Simulation summary

crystal & space group & functional & result & experiment \\
\hline
orthorhombic lithium metaborate & Cmc2$_{1}$ & hybrid DFT (HSE06) & computed band gap 7.04 eV & LiBO2 (P21/c): optical gap = 7.56 eV (vacuum-UV transmission cutoff) \\
SmPd2In & Fm-3m, no. 225 & DFT (PBE) & density 9.72 g/cm³; energy above competing phases 36 meV/atom; states at Fermi level 0.61 per eV per atom & - \\
trigonal RbAgHgTe$_{2}$ & P3m1 & HSEsol & volume 33.3 Å³/atom & - \\
Ag17Te2 & P-1 & r2SCAN+rVV10 & energy of formation 0.00 eV/atom & - \\
trigonal CsInSn$_{2}$S$_{6}$ & P$\bar{3}$1m & r2SCAN+rVV10 & density 3.73 g/cm³; energy above competing phases -7 meV/atom; cohesive energy 3.68 eV/atom & CsInSn2S6 (trigonal): density = 3.681 g/cm³ (calculated from X-ray cell) \\
monoclinic Tl$_{2}$Hg$_{3}$Te$_{4}$ & C2/c & DFT (r2SCAN) & volume 34.0 Å³/atom & volume = 31.42 Å³/atom (293 K, diffraction) \\
monoclinic lanthanum metaborate & C2/c & DFT (r2SCAN) & density 4.20 g/cm³; cohesive energy 6.93 eV/atom & density = 4.2 g/cm³ (single crystal, X-ray density, X-ray diffraction) \\
tetragonal thallium metaphosphate & P$\bar{4}$2$_{1}$c & r2SCAN+rVV10 & shear modulus 10 GPa; Young's modulus 27 GPa & - \\